Simulation summary

formula; symmetry; case; theory; remark; result; observed
MgZn2O3; I-4m2; -0.5% biaxial strain in the (100) plane; PBEsol; -; "lowest optical phonon at the zone centre (negative if imaginary) 116.0 cm⁻¹; mean electronic relative permittivity 4.210; long-wavelength refractive index (mean over directions) 2.052"; -
anatase titanium dioxide; -; biaxially strained by +0.8% in the (100) plane; r²SCAN; -; "lattice constant c 9.667 Å; density 3.822 g/cm³; mean distance to the nearest neighbour 1.937 Å; shortest distance from O to its first shell of neighbours 1.930 Å; longest distance from O to its first shell of neighbours 2.011 Å; strain normal to the (100) plane -0.644 %"; unstrained TiO2 (anatase, I41/amd): a = 3.785, c = 9.513 Å (powder, diffraction database), density = 3.89 g/cm³
Cd₃Be₃S₅Se; P3m1, no. 156; -1% uniaxial strain parallel to [0001]; PBEsol; -; volume 19.6 Å³ per atom; -
ordered Cd₀.₅Zn₀.₅Te; P-4m2, no. 115; biaxially strained by -3% in the (001) plane; PBE; -; calculated smallest direct gap 0.716 eV; -
ordered Mg₂BiBr₀.₅Cl₀.₅; P2/m, no. 10; -; HSE06@PBE; doubtful: the cells may differ in a second way, such as a distortion that only some of them made, so their differences needn't come from the stated change; calculated band gap 1.24 eV; -
strontium oxide; P6₃/mmc, no. 194; lattice parameters set to BaO values; PBEsol; -; static permittivity 63.9; unstrained SrO (Fm-3m): static permittivity = 13.3 (273 K, at 2 MHz)
zincblende cadmium telluride; -; -1% uniaxial strain parallel to [001]; HSE06; -; calculated band gap 1.14 eV; unstrained CdTe (sphalerite, F-43m): band gap = 1.5 eV (at Γ)
Sc₂GaIn₃N₆ (scandium gallium indium nitride); Cm, no. 8; biaxially strained by -3% in the (100) plane, cell otherwise fixed; PBE; doubtful; hole mass (harmonic mean over directions) 0.477 m_e; -
HAlO₂; -; free-standing 2D crystal, uniaxial strain of +1.2% in the sheet plane, transverse to the shortest primitive vector; HSEsol; doubtful: the run may have ended in a false, metastable or unconverged electronic or spin state; calculated smallest direct gap 5.865 eV; -
Li2CdSnSi2; R3m; -; MACE-MPA-0 (machine-learned potential); -; lowest optical phonon at the zone centre (negative if imaginary) 57.02 cm⁻¹; -
cobalt(II) bromide; P-3m1, no. 164; -; HSE06; -; calculated band gap 3.32 eV; CoBr2 (P-3m1): band gap = 3.0 eV (film, 1 layer, scanning tunnelling spectroscopy)
tantalum pentoxide; Pbam, no. 55; -; SevenNet-0 (machine-learned potential); doubtful; energy relative to the Pmm2 structure 25.99 meV/atom; -
PdCu₂Sn intermetallic; P-6m2, no. 187; -; r²SCAN; -; volume 16.8 Å³ per atom; -
cubic diamond (carbon); -; biaxially strained by +0.5% in the (111) plane; HSE06@PBE; -; calculated smallest direct gap 6.852 eV; unstrained C (Fd-3m): smallest direct gap = 7.3 eV (ultraviolet reflectance with Kramers-Kronig analysis)
RuCu₂Al₆ intermetallic; I4/mmm, no. 139; biaxially strained by +3% in the (001) plane; PBEsol; doubtful; energy relative to the unstrained cell 14.10 meV/atom; -
Eu₆AgIn intermetallic; P-6m2, no. 187; -; r²SCAN; doubtful: it includes the strain energy of another functional's geometry; energy of formation -0.22 eV per atom; -
cubic cesium tin bromide; -; -; PBEsol; -; volume 38.7 Å³ per atom; -
ordered GaSe₀.₆₂₅S₀.₃₇₅; Cm, no. 8; biaxially strained by -3.6% in the (100) plane; r²SCAN+D3(BJ); -; calculated band gap 2.01 eV; -
Bi2Se3; Pnma; at 1.5 GPa; LDA; -; "lattice constant a 11.35 Å; lattice constant b 4.044 Å; lattice constant c 11.16 Å; density 8.491 g/cm³; mean distance to the nearest neighbour 2.786 Å; shortest distance from Bi to its first shell of neighbours 2.743 Å"; "Bi2Se3 (Pnma): a = 11.83, b = 4.09, c = 11.62 Å (diffraction, on the paper's own axes); Bi2Se3 (R-3m) at ambient pressure: density = 7500 kg/m³"
NaSeH; Pbcm, no. 57; -; RPBE; -; volume 22.1 Å³ per atom; -
LaZnSbSe; P4/nmm, no. 129; -; PBE; -; "density 6.321 g/cm³; mean distance to the nearest neighbour 2.871 Å; lattice constant a 4.916 Å; lattice constant c 8.804 Å; mean distance from the Se site to its 4 nearest neighbours 2.958 Å"; -
In₃Al₃P₃Sb₂As; P1, no. 1; -; PBE; -; volume 26.7 Å³ per atom; -
BaAg2GeS4; I-42m; +3% biaxial strain in the (001) plane; PBE; doubtful: the gap is so narrow that the bands may be inverted; mean electron mass 0.19 electron masses; -
In3ScN4; P3m1; -; PBEsol; -; "density 6.104 g/cm³; mean distance to the nearest neighbour 2.131 Å; lattice constant a 3.535 Å; lattice constant c 11.20 Å; mean distance from the Sc site to its 4 nearest neighbours 2.104 Å"; -
W₃SeO₁₂; Pmm2, no. 25; -; PBE0; -; calculated band gap 2.88 eV; -
LiRh4Au2Cd; Pmmm; -; LDA; -; "density 13.14 g/cm³; mean distance to the nearest neighbour 2.655 Å; lattice constant a 2.726 Å; lattice constant b 5.393 Å; lattice constant c 7.952 Å; mean distance from the Rh site to its 12 nearest neighbours 2.745 Å"; -
ZnPdO2; Pmna; -1% biaxial strain in the (010) plane; PBE; -; volume 12.5 Å³ per atom; -
4H-silicon carbide; P6₃mc, no. 186; +1% uniaxial strain parallel to [0001]; PBE; -; static permittivity 10.6; unstrained SiC (4H, P63mc): static permittivity = 9.7 (300 K)
high quartz (silica); -; biaxially strained by +1.2% in the (10-10) plane; PBEsol; -; "energy relative to the unstrained cell 2.414 meV/atom; mean in-plane stress, positive in tension 2.471 GPa"; -
bct silicon; I4/mmm, no. 139; -; PBE; -; calculated band gap 0.26 eV; Si (diamond cubic, Fd-3m): band gap = 1.17 eV (0 K, photoluminescence)
Zn3PBi; Pmm2; +2.4% biaxial strain in the (001) plane; PBEsol; doubtful; energy relative to the unstrained cell 3.649 meV/atom; -
TlGaSeTe; P-6m2, no. 187; -; PET-MAD-S 1.6+D3(BJ) (machine-learned potential); -; energy of formation -0.36 eV per atom; -